Simulation summary

r²SCAN run on MoW2 (I4/mmm), on the lattice of NbW2 finished: ρ_0λ within the basal plane = 8.636 10⁻¹⁶ Ω m², ρλ along the c-axis = 8.347 10⁻¹⁶ Ω m²
PW91 run on AgFe₃ (Pm3̄m) finished: total magnetic moment per atom = 1.9 μB/atom
GGA-PBEsol run on Cu₂H₂Pd (I4/mmm), in the Li₂PdH₂ lattice finished: ⟨d_NN⟩ = 1.719 angstrom, ⟨d⟩ from the Cu site to its 5 NNs = 2.075 angstrom
LDA run on 9R elemental lithium (R3̄m), +1.12% shear deformation between [112̄0] and [0001] finished: DOS within ~0.2 eV of E_F = 0.488 states/eV per atom, Fermi-surface average of v_F = 7.611 10⁵ m/s, direction-averaged ω_p = 6.636 eV, direction-averaged ρλ = 9.189 10⁻¹⁶ Ω m², E_strained − E_unstrained = 0.056 meV atom⁻¹, shear stress τ = 0.076 GPa [expt.: unstrained Li (Im-3m): plasma energy = 6.4 eV (Drude fit to optical data)]
MS2 run on rock salt magnesium monosulfide, -1% isotropic strain within the (001) plane finished: directional harmonic mean hole mass ⟨1/m_h*⟩⁻¹ = 0.532 m0, E_strained − E_unstrained = 2.235 meV atom⁻¹, average of the two in-plane principal stresses (tension taken as positive) = -1.879 GPa
GGA-PBEsol run on Pb2SnS2Se (I4/mmm), +0.75% biaxial strain in the (001) plane finished: E_strained − E_unstrained = 1.272 meV atom⁻¹, average of the two in-plane principal stresses (tension taken as positive) = 1.086 GPa
LAK run on Cl₃FK₄ (Pm3̄m) (remark: doubtful: it includes the strain energy of another functional's geometry) finished: heat of formation = -2.4 eV/atom
LDA run on B2 ScCd (Pm-3m) finished: elastic stiffness constant C44 = 66.78 GPa, direction-averaged ω_p = 4.150 eV, direction-averaged ρλ = 10.96 10⁻¹⁶ Ω m², VRH Poisson's ratio = 0.307, longitudinal acoustic velocity (polycrystalline average) = 4.599 km s⁻¹, transverse sound velocity v_t of the polycrystalline aggregate = 2.429 km s⁻¹
GGA-PBEsol run on CdAs2 (I4122), -2.4% biaxial strain in the (001) plane finished: E_strained − E_unstrained = 5.691 meV atom⁻¹, average of the two in-plane principal stresses (tension taken as positive) = -1.396 GPa
AM05 run on B2 AlIr, at a pressure of 4 GPa finished: direction-averaged ω_p = 4.354 eV, direction-averaged ρλ = 23.46 10⁻¹⁶ Ω m²
PW91 run on rock salt titanium(III) nitride (Fm3̄m), at a pressure of 4.5 GPa finished: volume per atom = 9 Å³ per atom [expt.: TiN (Fm-3m) at ambient pressure: volume = 9.51 Å³/atom (diffraction)]
GGA-PBEsol run on LiN₂P (I4̄2d), -1% uniaxial strain parallel to [100] finished: G_H = 99.82 GPa, Hill-averaged Young's modulus = 242.4 GPa, E_strained − E_unstrained = 0.558 meV atom⁻¹, axial stress under uniaxial loading (tensile positive) = -1.871 GPa, VRH Poisson's ratio = 0.214
r²SCAN run on L11 CuPt (R3̄m) finished: lowest zone-center optical phonon frequency (negative if imaginary) = 111.8 cm^-1
PBEsol+D3(BJ) run on stannite-type CdCu₂SiTe₄ finished: calculated energy band gap = 0.3 eV
vdW-DF-cx run on B2 ruthenium monosilicide (remark: without LO-TO splitting) finished: maximum zone-center phonon frequency (no LO-TO splitting) = 235 cm^-1
GGA-PBEsol run on PdB (Pnma) finished: volume per atom = 10 Å³ per atom
GGA-PBEsol run on TiRuIrAl (F-43m) finished: bulk modulus = 247 GPa
GGA-PBEsol run on ferroelectric sodium nitrite, +2.25% shear deformation between [010] and [100] finished: calculated energy band gap = 2.4 eV [expt.: unstrained NaNO2 (Imm2): optical gap = 3.14 eV (293.15 K, optical absorption edge)]
GGA-PBEsol run on ordered KI₀.₅Br₀.₅ (P4/mmm) finished: bulk modulus = 13 GPa
GGA-PBEsol run on CuAu-ordered GaP₀.₅As₀.₅ (P4̄m2), +2.25% isotropic strain within the (001) plane finished: unit-cell edge length a = 4.011 angstrom, lattice constant c = 5.429 angstrom, crystal density = 4.664 g/cm^3, ⟨d_NN⟩ = 2.408 angstrom, minimum first-shell distance around Ga = 2.394 angstrom, longest Ga bond length in the first coordination shell = 2.450 angstrom
LDA run on 2H-SiC (P63mc), started as wurtzite (remark: doubtful: it includes the strain energy of another functional's geometry) finished: ΔE relative to P63mc (form 1) = 3.22 meV atom⁻¹
RPBE run on As₂BGa (P4̄m2), +2% (001) biaxial strain, out-of-plane dimension fixed finished: calculated energy band gap = 0.6 eV
GGA-PBE run on zinc-blende BP (F-43m), +1.5% uniaxial strain along [111] finished: calculated energy band gap = 1.2 eV [expt.: unstrained BP (F-43m): band gap = 2.0 eV (298 K)]
GGA-PBEsol run on trigonal yttrium oxide fluoride (remark: without LO-TO splitting) finished: maximum zone-center phonon frequency (no LO-TO splitting) = 487 cm^-1
MACE-MPA-0 (machine-learned potential) run on In₂N₃Sc (P3̄m1) (remark: without LO-TO splitting) finished: maximum zone-center phonon frequency (no LO-TO splitting) = 535 cm^-1
r²SCAN run on AlB2-type zirconium boride finished: DOS within ~0.4 eV of E_F = 0.090 states/eV per atom
GGA-PBEsol run on Ag₂HfIn (Fm3̄m) finished: crystal density = 11.42 g/cm^3, ⟨d_NN⟩ = 2.886 angstrom, unit-cell edge length a = 6.665 angstrom, ⟨d⟩ from the Ag site to its 8 NNs = 2.886 angstrom
GGA-PBE run on Al₂As₃In (I4̄m2) finished: volume per atom = 25 Å³ per atom
GGA-PBEsol run on LaPb3 (Pm-3m) finished: DOS within ~0.4 eV of E_F = 0.608 states/eV per atom, G_H = 23.88 GPa, Hill-averaged Young's modulus = 62.62 GPa, elastic stiffness constant C11 = 76.05 GPa, elastic stiffness constant C12 = 44.91 GPa, elastic stiffness constant C44 = 31.81 GPa
GGA-PBEsol run on antifluorite dipotassium telluride, -1% uniaxial strain parallel to [001] finished: CBM effective mass = 0.29 m0
GGA-PBEsol run on InPd (Pm3̄m) (remark: without LO-TO splitting) finished: maximum zone-center phonon frequency (no LO-TO splitting) = 145 cm^-1
MACE-MPA-0 (machine-learned potential) run on CNTiW (P4/mmm) finished: heat of formation = -0.6 eV/atom